Computed values

formula; symmetry; case; method; electron affinity [eV]; experiment
Cl6MnRh; C2; 2D slab, number of layers: 2; DFT-LDA; 6.3; -
PSe4Y; -; 2D slab; TASK; 4.0; -
Mo2STe3; C2/m; 2D slab, number of layers: 4; rVV10; 4.0; -
CaK2S4Sn2; C2/m; (1 0 0) surface plane, 6.5 Å thick film; GGA-PBEsol; 2.6; -
HfZrS2Se2; -; sheet; EV93; 4.6; -
BCa2FN2; Pnma; (0 0 1) surface plane, 9.9 Å thick film; r²SCAN+D4; 1.5; -
germanium(II) selenide; Imm2; (0 1 0) surface plane, 15.8 Å thick film; r²SCAN+rVV10; 4.5; GeSe (Pnma): electron affinity 4.27 eV (ionisation energy less the band gap)
Al2GaP2Sb; I-4m2; (1 0 0) surface plane, 6.0 Å thick film; HLE16; 5.6; -
CdNa2STe; P3m1; (11-20) surface plane, 6.8 Å thick film; MS-PBEl; 2.8; -
GaTaO4; Pna21; (010) surface, 13.9 Å film; HSE; 4.3; -
InGaP2; P3m1; (11-20) surface, 6.0 Å film; r²SCAN; 4.4; -
Mo2S6Ti; Cm; 2D slab, number of layers: 2; MS-PBEl; 5.9; -
orthorhombic antiperovskite OSiSr3; -; (1 0 0) surface plane, 3.5 Å thick film; r²SCAN+rVV10; 2.3; -
O4PtSn; -; 2D slab; r²SCAN+D3(BJ)-ATM; 5.2; -
Br2Cl2Cs2Pb; I4/mmm; (1 0 0) surface plane, 11.2 Å thick film; r²SCAN; 2.1; -
GaN6Sc3Y2; C2/m; (1 0 0) surface plane, 20.6 Å thick film; SCAN; 2.4; -